## monoclinic Li3Al2CrO6 [C2/m]
r²SCAN+U shifted to the HSE06 gap results
optical absorption edge at 1 μm⁻¹ (direct transitions only): 5.95 eV
calculated blueshift of the absorption onset from the bandgap: 0.25 eV
optical absorption edge at 10 μm⁻¹ (direct transitions only): 7.05 eV
direct absorption coefficient at 589 nm: 0.00 per μm
photovoltaic efficiency limit of a 0.5 μm film from direct optical transitions: 0.0 %

## cubic AgTi2S4 [Fd-3m]
r2SCAN results
11 component of the elastic stiffness tensor in Voigt notation: 110 GPa
12 component of the elastic stiffness tensor in Voigt notation: 75.7 GPa
44 component of the elastic stiffness tensor in Voigt notation: 32.6 GPa

## tetragonal YMn2Si2C [P4/mmm]
r2SCAN results
volume: 13.8 Å³ per atom

## orthorhombic YSc3 [Pmmn]
r2SCAN results
N(E_F): 0.86 per eV per atom

## tetragonal Rb2MoBr2F4 [I4/mmm]
r²SCAN with spin–orbit coupling results
total spin magnetisation (μ₀M_spin): 0.10 T

## orthorhombic (NH4)2Cd3(SO4)3(OH)2·2H2O [Cmc2_1]
r²SCAN+rVV10 results
volume: 9.6 Å³ per atom
experiment: volume 9.87 Å³/atom (296 K, diffraction)

## hexagonal Hf3Zr3CuSb2 [P-62m]
r2SCAN results
R at λ = 450 nm: 45 %
R at λ = 550 nm: 51 %
R at λ = 633 nm: 48 %
R at λ = 650 nm: 49 %

## tetragonal Zr2TaPt [P4/mmm]
r2SCAN results
density of states at the Fermi energy including spin-orbit interaction: 0.80 per eV per atom
spin-orbit-corrected cohesive energy E_coh: 6.47 eV per atom

## tetragonal Sc3Pd12Cu [P4/mmm]
r2SCAN results
R at λ = 450 nm: 67 %
R at λ = 550 nm: 57 %
R at λ = 633 nm: 49 %
R at λ = 650 nm: 48 %

## C22H28MnN4O6 [P-1]
r²SCAN+rVV10 results
mean Mn spin magnetic moment including the spin polarization it induces: 5 μ_B

## ScPt2 [Pnma]
r2SCAN results
Im ε_inter at ħω = 3 eV: 16
Im ε_inter at ħω = 5 eV: 12

## tetragonal TiPdZn [I4mm]
r2SCAN results
compression modulus: 148 GPa

## tetragonal ScFeGa5 [P4/mmm]
r²SCAN with spin–orbit coupling results
MCA constant: -0.23 MJ/m³
magnetocrystalline anisotropy (MCA): -0.16 meV per magnetic atom

## tetragonal LiScPd2 [P4/mmm]
r2SCAN results
Re(ε) at 633 nm: -5.1
imaginary part of the dielectric constant at a wavelength of 633 nm: 14

## monoclinic BiHgO2Br [P2_1/m]
r²SCAN+rVV10 results
unsigned quadrupole coupling constant (QCC) of Br: 195 MHz
position of the highest-frequency peak in the bromine NQR spectrum: 97.7 MHz

## monoclinic K2TlCeCl6 [P2_1/c]
r²SCAN+U results
opposite-spin valence band edge below the VBM: 1.49 eV
energy separation between the spin-up and spin-down conduction band minima: 0.83 eV